[EAM (force field)] Ta7Mo (R-3m), +2.4% uniaxial strain along [1-100]: V/N = 17.8 Å³ per atom
[r2SCAN meta-GGA] Fe9Al2In (P-3m1): V/N = 12.7 Å³ per atom
[DFT (PBEsol)] FePtCuNi2 (Pm), Pm configuration, 47% heteroatomic pairs: V/N = 12.0 Å³ per atom
[HSE06 hybrid DFT] Ti6RuBi (Pm-3), 6 GPa: V/N = 16.2 Å³ per atom
[DFT (PBEsol)] pseudowollastonite-type SrSiO3, -0.5% (010) biaxial strain: V/N = 14.7 Å³ per atom [experiment: unstrained SrSiO3 (C2/c): volume = 14.92 Å³/atom (293 K, diffraction)]
[SevenNet-l3i5 (machine-learned potential)] cubic perovskite BaMoO3 (Pm-3m): V/N = 14.3 Å³ per atom
[DFT-LDA] InBr (Cmcm), -1.5% (010) biaxial strain: V/N = 28.6 Å³ per atom [experiment: unstrained InBr (Cmcm): volume = 32.67 Å³/atom (diffraction)]
[PET-OMat-S (machine-learned potential)] Fe7Al2 (P-3m1), 5 GPa: V/N = 11.4 Å³ per atom
[DFT (PBEsol)] ScHf3C2Te2 (P-3m1), P-3m1 configuration, 17% heteroatomic pairs: V/N = 17.2 Å³ per atom
[SevenNet-0 (machine-learned potential)] CoRu2Cu (P4/mmm): V/N = 12.8 Å³ per atom
[CHGNet 0.3.0 (machine-learned potential)] Ti8C2N3 (C2/m), at 3 GPa: V/N = 11.7 Å³ per atom
[HSE06 hybrid DFT] Be2Si2P3As (P1), P1 order with 58% unlike pairs: V/N = 17.1 Å³ per atom
[DFT (PBEsol)] BaRu2Ge2 (Fddd): V/N = 21.0 Å³ per atom
[DFT (PBEsol)] Ag2Co2PtAl5 (C2/m): V/N = 13.7 Å³ per atom
[DFT (PBEsol)] ordered CsSn0.5Ge0.5I3 (R3m), +2% strain applied along the [11-20] axis: V/N = 43.2 Å³ per atom
[SevenNet-0 (machine-learned potential)] ZrMo6P4 (P-6m2): V/N = 15.1 Å³ per atom
[HSE06 hybrid DFT] CeFeGe2 (Cmcm): V/N = 17.6 Å³ per atom
[HSE06+D3] C5H3BrN2O2 (P1), 4 GPa: V/N = 10.1 Å³ per atom
[EAM (force field)] WPd3Cu2 (P4/mmm), +2% biaxial strain in the (001) plane: V/N = 14.7 Å³ per atom
[MACE-MPA-0 (machine-learned potential)] In6GaSb7 (R3): V/N = 35.1 Å³ per atom
[r2SCAN meta-GGA] Hf2CN (C2/m), at 3 GPa: V/N = 11.8 Å³ per atom
[HSE06+D3] AuS2Cl (C2221), +1% uniaxial strain along [100]: V/N = 25.3 Å³ per atom
[PET-MAD-S 1.6 (machine-learned potential)] SrCa2WN4 (Pmn21): V/N = 17.5 Å³ per atom [experiment: SrCa2WN4 (Pbca): volume = 16.82 Å³/atom (diffraction)]
[rev-vdW-DF2] CdGeAl2O5 (P3m1): V/N = 11.3 Å³ per atom
[DFT (PBEsol)] SrBi2O6 (P-31m): V/N = 16.0 Å³ per atom [experiment: volume = 15.77 Å³/atom (diffraction)]
[DFT (PBEsol)] AuCuAs2O2Se2 (P-4m2): V/N = 15.2 Å³ per atom
[DFT (PBEsol)] SrPbTe2 (P4/mmm): V/N = 34.8 Å³ per atom
[WC] MnRuZnGa (F-43m), parallel magnetic moments: V/N = 13.3 Å³ per atom
[r2SCAN meta-GGA] tetragonal YNbO4 (I41/a): V/N = 12.4 Å³ per atom [experiment: YNbO4 (C2/c): volume = 12.22 Å³/atom (diffraction)]
[r²SCAN+SOC] Ag2SiTe3 (Imm2): V/N = 30.6 Å³ per atom
[DFT-LDA] AgCu3Al3 (R3m): V/N = 13.4 Å³ per atom
[r2SCAN meta-GGA] InMoIr2 (P4/mmm): V/N = 15.8 Å³ per atom